Compound, Space group, Case, Theory, Remark, Formation energy [eV per atom], observed
intermetallic TaNb₂WRu₂, P4mm, -, r²SCAN, -, -0.25, -
cobalt palladium boride (CoPdB), Fmmm, -, GGA-PBE, doubtful: it includes the strain energy of another functional's geometry, 0.01, -
ThCo2Ge2, P4/nmm, spins ferromagnetic, r²SCAN, doubtful, -0.53, -
ordered Mg₀.₆Zn₀.₄O, I4/mmm, -, MACE-MPA-0 (machine-learned potential), -, -2.27, -
InTi₂S₄I, P4/mmm, -, r²SCAN, doubtful: it includes the strain energy of another functional's geometry, -0.87, -
Sn2ZnTe3, P-3m1, -, SCAN, doubtful: it includes the strain energy of another functional's geometry, -0.17, -
ordered Mg₀.₃₇₅Zn₀.₆₂₅O, P3m1, P3m1 order with 38% unlike pairs, r²SCAN, doubtful: it includes the strain energy of another functional's geometry, -2.14, -
scandium lead niobium oxide (ScPb₂NbO₆), Amm2, -, LDA, doubtful: it includes the strain energy of another functional's geometry, -2.61, -
Ga₃Al₂P₂Sb₃, Cm, -, GGA-PBEsol, -, -0.22, -
BiAlO3, R32, -, GGA-PBE, doubtful: it includes the strain energy of another functional's geometry, -1.83, -
LaLuO3, P21/m, -, GGA-PBEsol, -, -3.62, -
silver indium telluride (AgInTe₂), P3m1, -, RPBE, -, -0.21, "AgInTe2 (I-42d): formation enthalpy -115.1 kJ/mol (powder, 298 K, solid-state EMF at 420-489 K)"
intermetallic CrFe₄Co₁₀Ga₅, R-3m, -, GGA-PBE, -, -0.21, -
WReS3Te, P3m1, -, vdW-DF-cx, doubtful: it includes the strain energy of another functional's geometry, -0.45, -
strontium hafnium niobium oxide (Sr₂HfNbO₆), P4/mmm, -, LDA, -, -3.50, -
aluminum tantalum selenide (AlTaSe₄), P2/m, -, GGA-PBE, doubtful: it includes the strain energy of another functional's geometry, -0.72, -